Calculated properties

Calculations on Al1 Hf4 N3 [P63/mmc, hexagonal] with MACE-MPA-0 (machine-learned potential) yield an incompressibility of 196 GPa.
With PET-OMat-S+D3(BJ) (machine-learned potential), we obtain for Bi3 Sb3 Se4 Te5 [Cm, monoclinic] an incompressibility of 34 GPa.
With SevenNet-0 (machine-learned potential), we obtain for Sr2ZrSnO6 [C2/m] an incompressibility of 146 GPa.
Calculations on ScSb3Se4Te2 [R3m] with LDA yield an incompressibility of 42 GPa.
Calculations on delta-NbN with PBE+SOC yield an incompressibility of 308 GPa. When NbN (Fm-3m) is measured, the bulk modulus is 292 GPa (single crystal, from measured single-crystal elastic constants).
With PET-OMAD-S+D3(BJ) (machine-learned potential), we obtain for In1 S1 [P63/mmc, hexagonal] an incompressibility of 37 GPa.
With PET-OMAD-S (machine-learned potential), we obtain for Ga1 Mo6 P1 [Pm-3, cubic] an incompressibility of 247 GPa.
Calculations on α-ZrNCl [Pmmn] with PBE+D3(BJ) yield an incompressibility of 42 GPa.
Calculations on Al1 Ga1 S3 [Cm, monoclinic] with MACE-MPA-0 (machine-learned potential) yield an incompressibility of 71 GPa.
With MACE-MPA-0 (machine-learned potential), we obtain for Cd3 Tl1 [R-3m, rhombohedral] an incompressibility of 27 GPa.
With AM05, we obtain for HfO2 [P42/nmc] an incompressibility of 206 GPa. When HfO2 (PbCl2 type, Pnma) is measured, the bulk modulus is 340 GPa.
With vdW-DF-C09, we obtain for Al1 Bi2 O6 Sc1 [R3, rhombohedral] an incompressibility of 151 GPa.
Calculations on Mg1 Sb4 Si2 Zn1 [I-4, tetragonal] with MACE-MPA-0 (machine-learned potential) yield an incompressibility of 47 GPa.
Calculations on Zn2STe [P3m1] with LDA yield an incompressibility of 65 GPa.
With MACE-MPA-0 (machine-learned potential), we obtain for Be5 Cd1 O6 [Cm, monoclinic] an incompressibility of 116 GPa.
Calculations on Mn [Fm-3m, cubic] with LDA (remark: doubtful) yield an incompressibility of 333 GPa. Experiment gives Mn (I-43m) a bulk modulus of 119 GPa (298 K).